| Crystal | Symmetry | observed | Method | Result |
|---|---|---|---|---|
| MgZn3O4 | Pm | - | r²SCAN | average nearest-neighbor distance around Zn (CN = 4) 1.979 angstrom |
| ordered TiBr$_{1.5}$Cl$_{2.5}$ | P1, #1 | - | PET-MAD-S 1.6+D3(BJ) (machine-learned potential) | Hill shear modulus 7.61 GPa; Young's modulus (Voigt–Reuss–Hill average) 19.19 GPa; highest Γ-point phonon frequency of the simulation cell 435.6 cm-1; TiCl$_4$–TiBr$_4$ mixing energy (P2/c endmembers as reference) -1.961 meV/atom; ν$_{VRH}$ 0.261 |
| Cs$_2$RbTaO$_8$ | I$\bar{4}$2m, #121 | - | DFT-LDA | effective mass of electrons 1.20 m_0 |
| Ni3S2 | R32 | volume = 13.60 Å³/atom (diffraction) | SevenNet-l3i5 (machine-learned potential) | volume 13.4 A^3/atom |